When a Sn dopant on a Sb site (next to 2 Al and 2 In) in In$_2$GaAlSb$_4$ [#115] (x_Sn = 12.5%) is calculated with DFT (PBEsol), the a-axis length is 4.441 Å, the lattice constant c is 12.85 Å, the average bond length at the dopant site (4 nearest neighbors) is 2.727 Å and the volumetric strain based on volume per atom is 0.026 %.

We ran PBE+D3(BJ) on a SnGeO$_4$(001) slab [#13] (film 5.1 angstroms in thickness) and found that its E$_{vac}$ − E$_{VBM}$ is 8.51 eV.

When a (10-10) slab of ZrGe (t ≈ 10 Å, outermost Ge atoms replaced with Al) is calculated with DFT (PBE), the theoretical VBM–CBM gap is 0.00 eV.

When a (001) slab of MnB (t ≈ 8 Å, outermost Mn atoms replaced with Co) is calculated with DFT (PBE), the magnetization M is 0.74 μB/atom.

We ran PBE+D3(BJ) on a sheet of epsilon-InSe [P-6m2] (1 layer) and found that its theoretical E$_g$^dir is 1.704 eV. In the lab, InSe (P-6m2) shows an optical gap of 1.9 eV (film, 2 layers, 300 K, photoluminescence).

We ran PW91 on InTe [C2/m] (remark: doubtful: so small a gap may close between the k-points) and found that its theoretical VBM–CBM gap is 0.05 eV. Experiment gives InTe (I4/mcm) a band gap of 0.22 eV (polycrystal, optical absorption).

When ZrCl$_4$ [#13] is calculated with PBE+D3(BJ), the ΔH$_f$ is -1.95 eV atom⁻¹. Measurements on it find a formation enthalpy of -980.52 kJ/mol, or -2.0325 eV/atom (polycrystal, 298.15 K, chlorination calorimetry).

When V$_2$MnFe [#123] is calculated with MACE-MPA-0 (machine-learned potential), the shear modulus (VRH average) is 95.23 GPa, the VRH-averaged elastic modulus E is 248.3 GPa, the C$_{11}$ is 345.6 GPa, the C$_{12}$ is 139.0 GPa, the C$_{13}$ is 143.2 GPa and the C$_{33}$ is 354.5 GPa.

We ran DFT (PBEsol) on a Ga$_5$P$_4$Sb(100) slab [#119] (film 5.9 angstroms in thickness) and found that its mean NN distance is 2.375 Å, its distance between the top and bottom atomic planes of the slab is 4.885 Å and its shortest interatomic contact is 2.320 Å.

When a Ta$_2$C(001) slab [#227] (film 4.4 angstroms in thickness) is calculated with r2SCAN meta-GGA, the work function is 3.97 eV.

We ran DFT (PBEsol) on a neutral Cu interstitial in Cu$_2$HfP$_2$ [#164] (30-atom simulation cell, with respect to the elemental phases) and found that its E$_{form}$ is 1.15 eV.

When a Zr dopant on a Fe site in FePb$_2$TaO$_6$ [#225] (1 out of 4) is calculated with DFT (PBEsol), the a-axis length is 8.043 Å, the average bond length at the dopant site (6 nearest neighbors) is 2.049 Å and the volumetric strain based on volume per atom is 2.466 %.

When Si2Se3S [C2] is calculated with DFT (PBE), the average distance d$_{avg}$ from S to the 2 nearest atoms is 2.163 Å and the average distance d$_{avg}$ from Se to the 2 nearest atoms is 2.309 Å.

We ran PBE+D3(BJ) on Cr substituting for Ta in TaMoS4 [P-3m1] (1 in 6) and found that its electronic DOS in a window of about ±0.4 eV centered on the Fermi energy is 0.276 states/eV per atom, its spin polarization ratio near the Fermi energy is -19.44 %, its total spin magnetic moment of the cell is 1.954 Bohr magnetons and its largest local spin magnetic moment μ$_{spin}$ is 1.473 Bohr magnetons.

We ran DFT (PBE) on a (100) film of InBi (about 10 Å thick, with Sb for the outermost Bi) and found that its work function is 4.06 eV.

When the neutral Ru vacancy in RuNi [#166] (supercell size: 32 atoms) is calculated with rSCAN, the electronic DOS in a window of about ±0.4 eV centered on the Fermi energy is 1.394 states/eV per atom.

When the neutral Mn vacancy in MnB$_2$ [#191] (B-rich limit, 24-atom supercell) is calculated with PET-OMat-S (machine-learned potential) (remark: not the ground state), the E$_{form}$ is 0.33 eV.

When Ge$_3$Si [#166] (+1% biaxial strain in the (0001) plane ({111} of the parent cubic lattice)) is calculated with HSE06@PBE, the theoretical largest eigenvalue gap in the neighborhood of the Fermi level is 0.528 eV and the theoretical highest occupied to lowest unoccupied eigenvalue gap is 0.528 eV.

When a trigonal BaSi$_2$(11-20) slab (film 10.2 angstroms in thickness) is calculated with DFT (PBE), the electronic DOS in a window of about ±0.2 eV centered on the Fermi energy is 0.321 states/eV per atom.

We ran vdW-DF-C09 on a B27 TiSi(100) slab (film 12.9 angstroms in thickness) and found that its work function is 2.77 eV.

We ran PBE0@PBE on the (001) surface of YNbO4 [P2/c] (10.5 Å film) and found that its E$_{vac}$ − E$_{VBM}$ is 8.79 eV.

When a SnSiGe$_2$(11-20) slab [#160] (d$_{slab}$ = 8.2 Å, hydrogen termination) is calculated with DFT (PBEsol), the conduction band minimum below the vacuum level is 3.51 eV.

We ran RPBE on the (0001) surface of corundum-type In2O3 [R-3c] (9.8 Å film) (remark: doubtful: it includes the strain energy of another functional's geometry) and found that its γ$_{surf}$ is 1.08 J m⁻².

We ran DFT (PBEsol) on ZrCuSiAs [#129] and found that its electronic DOS in a window of about ±0.2 eV centered on the Fermi energy is 0.179 states/eV per atom.